Calculations on La₂YLuO₆ (P3m1, no. 156) with hybrid DFT (HSE06) yield a calculated VBM–CBM gap of 5.05 eV.
Calculations on In₂AlN₃ (C2/m, no. 12) with DFT (r2SCAN) yield a calculated VBM–CBM gap of 1.18 eV.
With GLLB-SC, we obtain for Al3P2As (C222) a calculated VBM–CBM gap of 2.40 eV.
With DFT-PBE, we obtain for AlB3N3P (P3m1) (at 1 GPa) a calculated VBM–CBM gap of 0.00 eV.
Calculations on β-BeO (ε_biax = +2% in the (001) plane, all other strains zero) with HSE06@PBE yield a calculated VBM–CBM gap of 8.70 eV. In experiments on unstrained BeO (wurtzite, P63mc), the band gap is 10.6 eV.
Calculations on Pt₆GeSb (I4mm, no. 107) with DFT (r2SCAN) yield a calculated VBM–CBM gap of 0.00 eV.
With DFT-PBE, we obtain for Na₄SiGeO₆ (Cm, no. 8) (external pressure of 6 GPa) a calculated VBM–CBM gap of 3.62 eV.
With DFT (r2SCAN), we obtain for CeHf₃Si₄ (Pm, no. 6) (uniaxially strained by +1% along [100]) a calculated VBM–CBM gap of 0.00 eV.